Computed values

zincblende AlAs (space group F-43m), +1.5% (110) biaxial strain by PBEsol => mass density 3.618 g cm⁻³, nearest-neighbor distance averaged over all atoms 2.468 angstrom, minimum distance from As to its nearest neighbors 2.468 angstrom, largest As–ligand distance in the first coordination shell 2.485 angstrom, relative change in the (110) interplanar spacing -0.887 %; vs experimental value: unstrained AlAs (F-43m): density 3.73 g/cm³ (300 K)
B1 LaP, +1.5% [001] uniaxial strain by r2SCAN => mass density 4.989 g cm⁻³, nearest-neighbor distance averaged over all atoms 3.029 angstrom, minimum distance from P to its nearest neighbors 3.029 angstrom, largest P–ligand distance in the first coordination shell 3.081 angstrom, average lateral strain -0.222 %; vs experimental value: unstrained LaP (Fm-3m): density 5.22 g/cm³
BeZn2Cu3 (space group P-3m1) by PBEsol => mass density 7.941 g cm⁻³, nearest-neighbor distance averaged over all atoms 2.423 angstrom, a 4.012 angstrom, unit-cell parameter c 4.956 angstrom, mean bond length at the Be site for 8-fold coordination 2.445 angstrom, mean bond length at the Zn site for 8-fold coordination 2.474 angstrom
NaCl-type CsF, -3% (001) biaxial strain by r2SCAN => mass density 4.852 g cm⁻³, nearest-neighbor distance averaged over all atoms 2.917 angstrom, minimum distance from F to its nearest neighbors 2.917 angstrom, largest F–ligand distance in the first coordination shell 3.056 angstrom, relative change in the (001) interplanar spacing 1.613 %; vs experimental value: unstrained CsF (Fm-3m): density 4.64 g/cm³ (single crystal)
KBa (space group Pm-3m) by PBEsol => mass density 2.251 g cm⁻³, nearest-neighbor distance averaged over all atoms 4.389 angstrom, mean bond length at the K site for 8-fold coordination 4.389 angstrom, mean bond length at the Ba site for 8-fold coordination 4.389 angstrom
Be2C (space group Fm-3m), -1.6% biaxial strain in the (001) plane by PBEsol => mass density 2.570 g cm⁻³, nearest-neighbor distance averaged over all atoms 1.847 angstrom, minimum distance from C to its nearest neighbors 1.847 angstrom, largest C–ligand distance in the first coordination shell 1.847 angstrom, relative change in the (001) interplanar spacing 0.119 %; vs experimental value: unstrained Be2C (Fm-3m): density 2.42 g/cm³
CdSb2O6 (space group P-31m) by PBEsol => mass density 6.455 g cm⁻³, nearest-neighbor distance averaged over all atoms 2.042 angstrom, a 5.279 angstrom, unit-cell parameter c 4.816 angstrom, Cd-site bond length averaged over the 6 nearest neighbours 2.335 angstrom; vs experimental value: a = 5.24, c = 4.803 Å (powder XRD)
CaPb3 (space group Pm-3m) by PBEsol => mass density 9.534 g cm⁻³, nearest-neighbor distance averaged over all atoms 3.441 angstrom, a 4.866 angstrom, mean bond length at the Ca site for 12-fold coordination 3.441 angstrom, mean bond length at the Pb site for 12-fold coordination 3.441 angstrom; vs experimental value: a = 4.9 Å (cP4)
fergusonite YNbO4 (space group C2/c) by PBEsol => mass density 5.638 g cm⁻³, nearest-neighbor distance averaged over all atoms 1.952 angstrom, a 6.993 angstrom, cell length b 10.90 angstrom, unit-cell parameter c 5.054 angstrom, β angle of the conventional unit cell 131.3 °; vs experimental value: density 5.52 g/cm³, a = 7.645, b = 10.999, c = 5.317 Å (structure refinement by Weitzel & Schröcke, on the paper's own axes)
AlZrCSi (space group P4/mmm) by PBEsol => mass density 4.255 g cm⁻³, nearest-neighbor distance averaged over all atoms 2.401 angstrom, a 3.396 angstrom, unit-cell parameter c 5.356 angstrom, Al-site bond length averaged over the 6 nearest neighbours 2.494 angstrom
TaNb3Ru4Sb4 (space group P-43m) by PBEsol => mass density 9.775 g cm⁻³, nearest-neighbor distance averaged over all atoms 2.650 angstrom, a 6.122 angstrom, mean bond length at the Ta site for 4-fold coordination 2.648 angstrom, mean bond length at the Nb site for 4-fold coordination 2.652 angstrom
rock-salt CsBr (space group Fm-3m) by PBEsol => mass density 3.787 g cm⁻³, nearest-neighbor distance averaged over all atoms 3.600 angstrom, a 7.200 angstrom, Br-site bond length averaged over the 6 nearest neighbours 3.600 angstrom; vs experimental value: a = 7.23 Å (β, rock-salt); CsBr (phase not stated): density 4.44 g/cm³ (cubic)
stumpflite (PtSb) by PBEsol => mass density 12.77 g cm⁻³, nearest-neighbor distance averaged over all atoms 2.750 angstrom, a 4.174 angstrom, unit-cell parameter c 5.461 angstrom, Sb-site bond length averaged over the 6 nearest neighbours 2.770 angstrom; vs experimental value: a = 4.13, c = 5.483 Å (NiAs type)
B2 LuAu (space group Pm-3m), +3% biaxial strain in the (001) plane by PBEsol => mass density 14.31 g cm⁻³, nearest-neighbor distance averaged over all atoms 3.041 angstrom, minimum distance from Au to its nearest neighbors 3.041 angstrom, largest Au–ligand distance in the first coordination shell 3.041 angstrom, relative change in the (001) interplanar spacing -3.329 %
CuAg2Sn (space group Fm-3m) by PBEsol => mass density 9.726 g cm⁻³, nearest-neighbor distance averaged over all atoms 2.805 angstrom, a 6.478 angstrom, Cu-site bond length averaged over the 8 nearest neighbours 2.805 angstrom
TaAs (space group P-6m2) by PBEsol => mass density 12.49 g cm⁻³, nearest-neighbor distance averaged over all atoms 2.603 angstrom, a 3.371 angstrom, unit-cell parameter c 3.456 angstrom, As-site bond length averaged over the 6 nearest neighbours 2.603 angstrom
Sn3Se2Te (space group P-3m1) by PBEsol => mass density 6.380 g cm⁻³, nearest-neighbor distance averaged over all atoms 3.007 angstrom, a 4.291 angstrom, unit-cell parameter c 10.47 angstrom, Sn-site bond length averaged over the 6 nearest neighbours 3.032 angstrom
Na2O (space group Fm-3m), -1% [001] uniaxial strain by PBEsol => mass density 2.438 g cm⁻³, nearest-neighbor distance averaged over all atoms 2.393 angstrom, minimum distance from Na to its nearest neighbors 2.393 angstrom, largest Na–ligand distance in the first coordination shell 2.393 angstrom, average lateral strain 0.157 %; vs experimental value: unstrained Na2O (Fm-3m): density 2.395 g/cm³
InSn (space group P4/mmm) by r2SCAN => mass density 7.200 g cm⁻³, nearest-neighbor distance averaged over all atoms 3.252 angstrom, mean bond length at the In site for 12-fold coordination 3.371 angstrom, mean bond length at the Sn site for 12-fold coordination 3.371 angstrom
LaNi2B2C (space group I4/mmm) by PBEsol => mass density 7.050 g cm⁻³, nearest-neighbor distance averaged over all atoms 1.886 angstrom, a 3.746 angstrom, unit-cell parameter c 9.732 angstrom, La-site bond length averaged over the 4 nearest neighbours 2.649 angstrom; vs experimental value: a = 3.793 Å (298 K)
L12 YPt3 (space group Pm-3m) by PBEsol => mass density 16.71 g cm⁻³, nearest-neighbor distance averaged over all atoms 2.872 angstrom, a 4.061 angstrom, Y-site bond length averaged over the 12 nearest neighbours 2.872 angstrom; vs experimental value: a = 4.075 Å (ordered Cu3Au type)
hcp Ru (space group P63/mmc) by PBEsol => mass density 12.60 g cm⁻³, nearest-neighbor distance averaged over all atoms 2.630 angstrom, a 2.692 angstrom, unit-cell parameter c 4.243 angstrom, Ru-site bond length averaged over the 12 nearest neighbours 2.661 angstrom; vs experimental value: density 12.3 g/cm³ (hexagonal, 298 K), a = 2.705, c = 4.281 Å (hcp (A3), 293 K)
Pt (space group Fm-3m), +2.4% (001) biaxial strain by PBEsol => mass density 21.27 g cm⁻³, nearest-neighbor distance averaged over all atoms 2.757 angstrom, minimum distance from Pt to its nearest neighbors 2.757 angstrom, largest Pt–ligand distance in the first coordination shell 2.837 angstrom, relative change in the (001) interplanar spacing -3.413 %; vs experimental value: unstrained Pt (native platinum, Fm-3m): density 21.45 g/cm³
TiNb2N3 (space group P-6m2) by PBEsol => mass density 7.420 g cm⁻³, nearest-neighbor distance averaged over all atoms 2.179 angstrom, a 2.917 angstrom, unit-cell parameter c 8.374 angstrom, Ti-site bond length averaged over the 6 nearest neighbours 2.164 angstrom